DFT results

1. Ni: DFT-PBE volume 10.9 Å^3/atom [measured: volume 10.94 Å³/atom (diffraction)]
2. Sr<sub>2</sub>HfPbO<sub>6</sub> [P4/mmm]: DFT-r2SCAN calculated energy band gap 1.13 eV